Crystal, Space group, Case, lab value, Method, Remark, Highest Γ-point phonon frequency [cm-1]
Al2AsSb, R3m, -, -, PBEsol, without LO-TO splitting, 356
HgW8, I4/mmm, +2.4% uniaxial strain along [001], -, PBEsol, without LO-TO splitting, 211
ordered W0.5Mo0.5S2, Amm2, -, -, rVV10, without LO-TO splitting, 431
ordered Ga0.2Al0.8As0.6P0.4, R3m, -, -, PET-OMAD-S (machine-learned potential), without LO-TO splitting, 442
MgAuCa2, P4/mmm, -, -, PBEsol, without LO-TO splitting, 259
boron triiodide, P6_3/m, at 8 GPa, -, PET-OMat-S+D3(BJ) (machine-learned potential), without LO-TO splitting, 718
MoW2Ta, Immm, -, -, EAM (force field), without LO-TO splitting, 239
ordered In0.25Al0.75P0.25Sb0.75, R3m, on the lattice of GaAl3PSb3, -, r2SCAN, without LO-TO splitting, 444
InTaHf2C, P4/mmm, -, -, HSE06, without LO-TO splitting, 687
cubic zinc peroxide, -, -, -, LDA+U, without LO-TO splitting, 916
Mg3ZnSTe3, R3m, -, -, r2SCAN, without LO-TO splitting, 299
Ga2CuAuO4, P-6m2, at 4 GPa, -, PBEsol, without LO-TO splitting, 748
Nb4Al, C2/m, -, -, PBEsol, without LO-TO splitting, 280
ScSbO4, Cmmm, -, -, PBEsol, without LO-TO splitting, 746
Au2Pt3, P-3m1, -, -, EAM (force field), without LO-TO splitting, 135
CuNb2CS2, P3m1, at 2.5 GPa, -, SevenNet-0 (machine-learned potential), without LO-TO splitting, 444
Sr2PdH4, I4/mmm, on the lattice of Ca2PdH4, -, r2SCAN, without LO-TO splitting, 1849
ZnCo4Nb3, R-3m, -, -, PBEsol, without LO-TO splitting, 239
Ba2GaTaO6, P4/mmm, -, -, PBEsol, without LO-TO splitting, 710
scheelite-type zirconium silicate, -, +2.4% biaxial strain in the (001) plane, "unstrained ZrSiO4 (I41/a): highest zone-centre phonon 887 cm⁻¹ (298 K, Raman)", PET-OMAD-S+D3(BJ) (machine-learned potential), without LO-TO splitting, 837
Hg4Mg2Se5S, Cm, "+1.5% biaxial strain in the (100) plane, other dimensions held", -, HSE06, without LO-TO splitting, 314
NaLi2YP2, P-3m1, on the lattice of NaLi2AcP2, -, r2SCAN, without LO-TO splitting, 366
Pd2Ta5, I4/mmm, +0.8% biaxial strain in the (001) plane, -, EAM (force field), without LO-TO splitting, 156
Pd2ZrLaSb2, P-3m1, -, -, r2SCAN, without LO-TO splitting, 174